ZnTe [F-43m], +1% biaxial strain in the (111) plane / CHGNet 0.3.0 (machine-learned potential) / V/N 29.8 Å^3/atom; vs measured: unstrained ZnTe (F-43m): volume 28.22 Å³/atom (diffraction)